{"formula": "divanadium phosphide", "sg": "Pnma, No. 62", "xc": "DFT-PBE", "magnetic moment per atom [Bohr magnetons per atom]": 0.0}
{"formula": "Y2ZrO4S", "sg": "R-3m", "xc": "DFT-HSE06", "calculated band gap Eg [eV]": 4.6}
{"formula": "Li2AuBi", "sg": "Cmcm", "xc": "r2SCAN+rVV10", "formation enthalpy [eV per atom]": -0.4}
{"formula": "K3AsO4", "sg": "I-42m", "xc": "DFT-HSE06", "V/N [Å^3/atom]": 19, "observed": "K3AsO4 (Cccm): volume = 15.93 Å³/atom (diffraction)"}
{"formula": "HgLu2S4", "sg": "Fd-3m, No. 227", "xc": "DFT-r2SCAN", "rigidity modulus [GPa]": 25, "Young's modulus of elasticity [GPa]": 67}
{"formula": "YNi2Al3", "sg": "P6/mmm", "xc": "DFT-r2SCAN", "volumetric mass density [g/cm3]": 5.07, "decomposition energy (negative if stable) [meV atom⁻¹]": 25, "cohesive energy [eV per atom]": 4.70, "density of states at the Fermi level [per eV per atom]": 0.47}
{"formula": "Cr3CaO4", "sg": "Pm-3n, No. 223", "xc": "r2SCAN+U", "formation enthalpy [eV per atom]": -2.3}
{"formula": "OsScMn2O6", "sg": "R3, No. 146", "xc": "r2SCAN+U", "largest atomic magnetic moment [μB]": 4.08, "magnetization [T]": 0.72, "energy gain of the FM state over the most stable alternative spin configuration [meV per magnetic atom]": 42}
{"formula": "Nb3U", "sg": "P4/mmm, No. 123", "xc": "DFT-PBE", "magnetic moment per atom [Bohr magnetons per atom]": 0.0}
{"formula": "Rh7Sc4Ge6", "sg": "Im-3m, No. 229", "xc": "DFT-r2SCAN", "volumetric mass density [g/cm3]": 8.28, "decomposition energy (negative if stable) [meV atom⁻¹]": -62, "cohesive energy [eV per atom]": 5.54, "density of states at the Fermi level [per eV per atom]": 0.44, "observed": "density = 8.269 g/cm³ (U4Re7Si6 type, 293 K)"}
{"formula": "SnThCdBr8", "sg": "I-4, No. 82", "xc": "DFT-HSE06", "calculated smallest direct gap [eV]": 3.94}
{"formula": "Ni2Ag3F7", "sg": "C2/m, No. 12", "xc": "r2SCAN+U", "formation enthalpy [eV per atom]": -1.7}